{"formula": "trigonal Nb2Ru", "sg": "No. 164", "case": "pressure: 2 GPa", "xc": "r²SCAN", "a [Å]": 4.514, "c [Å]": 5.515, "density ρ [g/cm^3]": 9.790, "average distance from each atom to its closest neighbor [Å]": 2.741, "shortest Nb–X distance (X in the first shell) [Å]": 2.733, "largest Nb–ligand distance in the first coordination shell [Å]": 2.782}
{"formula": "monoclinic zirconium triselenide (ZrSe3)", "sg": "No. 11", "case": "+2% uniaxial deformation along [010]", "xc": "r2SCAN+D3(BJ)", "a [Å]": 5.410, "unit-cell edge length b [Å]": 3.834, "c [Å]": 9.421, "density ρ [g/cm^3]": 5.625, "average distance from each atom to its closest neighbor [Å]": 2.544, "shortest Se–X distance (X in the first shell) [Å]": 2.343, "experiment": "ZrSe3 (P21/m): a = 5.411, b = 3.749, c = 9.44 Å (on the paper's own axes)"}
{"formula": "W3Zn2CdAl6", "sg": "Fmmm", "xc": "r²SCAN", "a [Å]": 5.415, "unit-cell edge length b [Å]": 8.278, "c [Å]": 16.22, "density ρ [g/cm^3]": 8.738, "average distance from each atom to its closest neighbor [Å]": 2.669}
{"formula": "monoclinic potassium bisulfide (KHS)", "sg": "No. 11", "case": "ε_biax = -2.4% in the (001) plane", "xc": "r²SCAN", "a [Å]": 4.250, "unit-cell edge length b [Å]": 4.809, "c [Å]": 6.636, "density ρ [g/cm^3]": 1.797, "average distance from each atom to its closest neighbor [Å]": 1.853, "shortest H–X distance (X in the first shell) [Å]": 1.345, "experiment": "KHS (P21/m): a = 4.306, b = 4.91, c = 6.538 Å (4 K, neutron powder diffraction, on the paper's own axes); unstrained KHS (B22, R-3m): density 1.71 g/cm³"}
{"formula": "α-AuO2F6", "case": "pressure: 1 GPa", "xc": "r2SCAN+D3(BJ)", "a [Å]": 4.888, "unit-cell edge length b [Å]": 4.954, "c [Å]": 5.008, "density ρ [g/cm^3]": 5.072, "average distance from each atom to its closest neighbor [Å]": 1.735, "experiment": "AuO2F6 (P-1): a = 4.935, b = 4.98, c = 5.013 Å (single crystal, 151 K, single-crystal X-ray diffraction, on the paper's own axes)"}
{"formula": "monoclinic Na2H2ClF3", "sg": "No. 6", "case": "ε_biax = +4.5% in the (001) plane", "xc": "HSE06", "a [Å]": 5.146, "unit-cell edge length b [Å]": 3.810, "c [Å]": 6.514, "density ρ [g/cm^3]": 1.827, "average distance from each atom to its closest neighbor [Å]": 1.478, "shortest Na–X distance (X in the first shell) [Å]": 2.263}
{"formula": "orthorhombic Cu2SiS2Te", "sg": "No. 44", "case": "pressure: 16 GPa", "xc": "r²SCAN", "a [Å]": 3.714, "unit-cell edge length b [Å]": 10.69, "c [Å]": 5.239, "density ρ [g/cm^3]": 5.538, "average distance from each atom to its closest neighbor [Å]": 2.167, "shortest S–X distance (X in the first shell) [Å]": 2.066}
{"formula": "tetragonal HfZr2SiO8", "sg": "No. 121", "xc": "r²SCAN", "a [Å]": 4.956, "c [Å]": 10.43, "density ρ [g/cm^3]": 6.704, "average distance from each atom to its closest neighbor [Å]": 1.886, "shortest Zr–X distance (X in the first shell) [Å]": 2.030, "largest Zr–ligand distance in the first coordination shell [Å]": 2.030}
{"formula": "cubic MgHfPtZn", "sg": "No. 216", "case": "pressure: 5 GPa", "xc": "r²SCAN", "a [Å]": 6.389, "density ρ [g/cm^3]": 11.80, "average distance from each atom to its closest neighbor [Å]": 2.766, "shortest Zn–X distance (X in the first shell) [Å]": 2.766, "largest Zn–ligand distance in the first coordination shell [Å]": 2.766, "relative change in volume ΔV/V0 [%]": -3.411}
{"formula": "trigonal LiRhS2", "sg": "No. 164", "xc": "r²SCAN", "a [Å]": 3.561, "c [Å]": 5.696, "density ρ [g/cm^3]": 4.617, "average distance from each atom to its closest neighbor [Å]": 2.450}
{"formula": "trigonal Ba2ZnF6", "sg": "No. 164", "xc": "r²SCAN", "a [Å]": 5.789, "c [Å]": 4.496, "density ρ [g/cm^3]": 5.779, "average distance from each atom to its closest neighbor [Å]": 2.189}
{"formula": "tetragonal TaMoVCrC2", "sg": "No. 99", "case": "-2% uniaxial deformation along [110]", "xc": "r²SCAN", "a [Å]": 3.075, "c [Å]": 7.172, "density ρ [g/cm^3]": 9.893, "average distance from each atom to its closest neighbor [Å]": 2.027, "shortest Ta–X distance (X in the first shell) [Å]": 2.149, "largest Ta–ligand distance in the first coordination shell [Å]": 2.199}
{"formula": "Cr2FeAl", "sg": "Pmmm", "case": "-1.2% biaxial strain in the (001) plane", "xc": "PBEsol", "remark": "doubtful", "a [Å]": 2.859, "unit-cell edge length b [Å]": 3.827, "c [Å]": 4.135, "density ρ [g/cm^3]": 6.855, "average distance from each atom to its closest neighbor [Å]": 2.389, "shortest Al–X distance (X in the first shell) [Å]": 2.389}
{"formula": "gamma-indium(II) selenide", "case": "ε_biax = -1% in the (0001) plane", "xc": "r2SCAN+D3(BJ)", "a [Å]": 3.983, "c [Å]": 25.50, "density ρ [g/cm^3]": 5.512, "average distance from each atom to its closest neighbor [Å]": 2.635, "shortest In–X distance (X in the first shell) [Å]": 2.635, "largest In–ligand distance in the first coordination shell [Å]": 2.785, "experiment": "unstrained InSe (rhombohedral, R3m): a = 4.015 Å, density 5.59 g/cm³"}
{"formula": "tetragonal NaLaVO4", "sg": "No. 129", "case": "-2.25% uniaxial deformation along [001]", "xc": "r²SCAN", "remark": "not the ground state", "a [Å]": 3.797, "c [Å]": 12.36, "density ρ [g/cm^3]": 5.158, "average distance from each atom to its closest neighbor [Å]": 2.032, "shortest O–X distance (X in the first shell) [Å]": 1.664, "largest O–ligand distance in the first coordination shell [Å]": 2.837}
{"formula": "tetragonal Hf4NiAl", "sg": "No. 97", "xc": "PBEsol", "a [Å]": 6.697, "c [Å]": 4.928, "density ρ [g/cm^3]": 12.02, "average distance from each atom to its closest neighbor [Å]": 2.699}